Calculated properties

[DFT (PBEsol)] ferroelectric lithium niobate, -1.5% biaxial strain in the (11-20) plane (remark: doubtful): hole eff. mass (directional harmonic avg.) = 1.863 m_e
[DFT (r2SCAN)] HfO₈SiSnTi [I-4m2], at 8 GPa: hole eff. mass (directional harmonic avg.) = 1.450 m_e
[PBE+D3(BJ)] Mo₂SeTe₃ [P3m1], -0.75% biaxial strain in the (0001) plane: hole eff. mass (directional harmonic avg.) = 2.202 m_e, strain energy = 1.511 meV/atom, mean in-plane stress (negative in compression) = -1.329 GPa
[DFT (PBE)] CdMg₃O₈Zn₄ [Pm]: hole eff. mass (directional harmonic avg.) = 0.800 m_e
[DFT (LDA)] Ga5AlP5As [Cm]: hole eff. mass (directional harmonic avg.) = 0.224 m_e
[PBE+D3] bismuth oxyselenide [R-3m] (remark: doubtful): hole eff. mass (directional harmonic avg.) = 0.821 m_e; vs measured: Bi2O2Se (I4/mmm): hole mass 2.41 m_e (single crystal, longitudinal, ARPES)
[DFT (PBEsol)] InN₄Sc₃ [C2/m]: hole eff. mass (directional harmonic avg.) = 0.592 m_e
[r²SCAN+D3(BJ)] wurtzite cadmium sulphide [P6₃mc]: hole eff. mass (directional harmonic avg.) = 0.402 m_e; vs measured: hole mass 0.8 m_e (wurtzite)
[DFT (PBE)] Al₃InO₆ [R3], +1.6% biaxial strain in the (0001) plane (remark: doubtful): hole eff. mass (directional harmonic avg.) = 2.872 m_e
[DFT (PBE)] Hf₂S₈TiZr [P-42m], at 10 GPa (remark: doubtful): hole eff. mass (directional harmonic avg.) = 1.032 m_e
[DFT (PBEsol)] SrPbTi2O6 [P4/mmm] (remark: doubtful): hole eff. mass (directional harmonic avg.) = 1.389 m_e
[DFT (PBE)] cubic potassium hexachlorotellurate, at 1 GPa: hole eff. mass (directional harmonic avg.) = 1.843 m_e
[DFT (PBEsol)] KLaO₆Zr₂ [P4/mmm] (remark: doubtful): hole eff. mass (directional harmonic avg.) = 1.594 m_e
[DFT (PBEsol)] GaMgO₄Sc [R3m]: hole eff. mass (directional harmonic avg.) = 1.440 m_e
[DFT (PBE)] tin dioxide [P3₁21], +0.5% biaxial strain in the (10-10) plane (remark: doubtful): hole eff. mass (directional harmonic avg.) = 4.409 m_e
[GLLB-SC] O₂PbSeZr [P4mm], +2% biaxial strain in the (100) plane: hole eff. mass (directional harmonic avg.) = 0.755 m_e
[DFT (r2SCAN)] trigonal tellurium [P3₁21], +2% biaxial strain in the (0001) plane, other dimensions held (remark: doubtful): hole eff. mass (directional harmonic avg.) = 0.351 m_e; vs measured: unstrained Te (P3121): hole mass 0.19 m_e (density-of-states)
[DFT (LDA)] Sr2PbSnF8 [P4mm]: hole eff. mass (directional harmonic avg.) = 3.362 m_e
[rSCAN] AlGaO₆Sc₂ [Cm], +2.4% biaxial strain in the (010) plane, other dimensions held (remark: doubtful): hole eff. mass (directional harmonic avg.) = 3.151 m_e
[LAK] HfMgO₇Si₂ [C2]: hole eff. mass (directional harmonic avg.) = 2.651 m_e
[DFT (PBEsol)] AuCl₂Li [P3m1] (remark: doubtful): hole eff. mass (directional harmonic avg.) = 2.949 m_e
[DFT (PBEsol)] BaHfO₆Y₂ [R32]: hole eff. mass (directional harmonic avg.) = 1.603 m_e
[DFT (PBEsol)] manganese chromite [I4₁md] (remark: doubtful): hole eff. mass (directional harmonic avg.) = 3.579 m_e
[DFT (LDA)] C₃GeO₈ [C2], +1.5% biaxial strain in the (001) plane: hole eff. mass (directional harmonic avg.) = 1.996 m_e